First-principles data

In experiments on GaP (F-43m), the band gap is 2.27 eV. When zinc-blende GaP (F-43m) is calculated with PBE0, the calculated bandgap is 3.02 eV. We ran DFT (PBE) on Hf4AlN3 (P63/mmc) and found that its DOS near E_F (about ±0.4 eV) is 0.221 states/eV per atom. When orthorhombic W3MoO12 (Pmm2, orthorhombic) ((001)-plane biaxial strain: +1.6%, cell clamped out of plane) is calculated with DFT (PBEsol) (remark: doubtful), the strain energy is 11.39 meV atom⁻¹. When trigonal TaSnS2Se2 (P3m1, trigonal) is calculated with PBE+D3(BJ), the mean atomic volume is 21.5 Å³ per atom. When tetragonal Fe2Co3Ga (P4/mmm, tetragonal) (+3% (100) biaxial strain) is calculated with PET-OMat-S (machine-learned potential), the strain energy is 13.26 meV atom⁻¹ and the mean in-plane stress (negative in compression) is 6.095 GPa. When trigonal Nb2O3Se (P3m1, trigonal) (+3% (0001) biaxial strain) is calculated with PBE+D3(BJ), the DOS near E_F (about ±0.2 eV) is 0.994 states/eV per atom, the strain energy is 30.72 meV atom⁻¹ and the mean in-plane stress (negative in compression) is 11.29 GPa. Experiment gives unstrained Sr2FeO3Cl (P4/nmm) an ordered moment of 3.929 μB (for Fe, 4 K, neutron powder diffraction). When tetragonal Sr2FeO3Cl (P4/nmm, tetragonal) (ε_[110] = -1.5%, uniaxial) is calculated with DFT (PBEsol), the largest local magnetic moment (spin contribution) is 3.457 Bohr magnetons, the strain energy is 1.952 meV atom⁻¹ and the uniaxial stress σ (positive in tension) is -2.383 GPa. We ran DFT-LDA on orthorhombic Mo4IrPt3 (Pmm2, orthorhombic) ((001)-plane biaxial strain: -2.25%, cell clamped out of plane) (remark: doubtful) and found that its strain energy is 39.77 meV atom⁻¹. When tetragonal Al3As2Sb (I-4m2, tetragonal) (same cell size and shape as Ga3As2Sb) is calculated with HSEsol, the calculated minimum direct band gap is 1.764 eV. When trigonal TaW3S4Se4 (P3m1, trigonal) is calculated with GFN1-xTB (tight binding), the mean atomic volume is 17.7 Å³ per atom. We ran DFT-LDA on 1T-PtSe2 and found that its formation energy per atom is -0.42 eV atom⁻¹. We ran PET-OMAD-S (machine-learned potential) on CuZr (Cm) (+3% biaxial strain in the (010) plane) and found that its mean atomic volume is 17.3 Å³ per atom.